formula & symmetry & case & functional & remark & result & experimental value \\
\hline
rhombohedral Rh4Ga3Ge & R3 & - & HSE06 & doubtful: it includes the strain energy of another functional's geometry & formation energy per atom -0.8 eV per atom & - \\
fluorite-type tin dioxide & Fm-3m & - & HSE06 & - & formation energy per atom -1.4 eV per atom & SnO2 (P42/mnm): formation enthalpy = -577.6 kJ/mol, or -1.995 eV/atom (298 K) \\
hexagonal Fe2Zn3Ge & P63/mmc & - & PBEsol & - & theoretical density 7.928 g/cm3; mean nearest-neighbour distance 2.503 Å; a 4.793 Å; c 8.010 Å; average distance from the Zn site to its 12 nearest neighbors 2.624 Å & - \\
hexagonal Sc3SnN2 & P63/mmc & - & optB88-vdW & - & cell volume per atom 15 Å^3/atom & - \\
Ir2Co4PtGeSi4 & I4mm & - & PBEsol & - & formation energy per atom -0.4 eV per atom & - \\
trigonal terbium(III) oxide & P-3m1 & +2% biaxial strain in the (0001) plane & SevenNet-0 (machine-learned potential) & - & cell volume per atom 14 Å^3/atom & unstrained Tb2O3 (C2/m): volume = 14.19 Å³/atom (diffraction) \\
tetragonal Au4Ag4Sn & I4/mmm & - & vdW-DF-cx & - & density of states within about 0.2 eV of the Fermi energy 0.278 states/eV per atom & - \\
SnSeO & P31 & -0.5% biaxial strain in the (0001) plane & PBEsol & - & hole effective mass (harmonic mean over directions) 1.354 m_0; strain energy 0.204 meV per atom; average in-plane normal stress (+ tensile, − compressive) -0.166 GPa & - \\
InZr3C2 MAX phase & - & - & PET-OMat-S (machine-learned potential) & - & polycrystalline shear modulus in the Voigt-Reuss-Hill approximation 87.11 GPa; Hill-averaged Young's modulus 213.0 GPa; second-order elastic constant C11 273.2 GPa; second-order elastic constant C12 78.64 GPa; second-order elastic constant C13 54.83 GPa; second-order elastic constant C33 234.3 GPa & - \\
orthorhombic TiAlRu & Pmma & - & PET-OMAD-S (machine-learned potential) & - & formation energy per atom -0.5 eV per atom & - \\
triclinic C32H34N2O2S2 & P-1 & - & HSE06+D3(BJ) & doubtful: the cell isn't fully relaxed & cell volume per atom 9 Å^3/atom & volume = 9.44 Å³/atom (173 K, diffraction) \\
rhombohedral carbonyl sulfide & R3m & at 8 GPa & LDA & - & calculated lowest direct band-gap energy E_dir 3.490 eV & - \\
modified spinel magnesium orthosilicate & - & - & r2SCAN & - & distance from silicon to the furthest atom in its first coordination sphere 1.704 Å & - \\
La4SbS7 & P-4m2 & - & HSE06 & - & density of states within about 0.4 eV of the Fermi energy 0.180 states/eV per atom & - \\
orthorhombic Au2HgSiSe4 & Pmn21 & - & r2SCAN & - & electron band mass 0.41 m_0 & - \\
Li10SiP2Se12 & P42mc & +0.5% uniaxial strain along [100] & r2SCAN & - & strain energy 0.045 meV per atom; uniaxial stress (tension positive) 0.131 GPa & - \\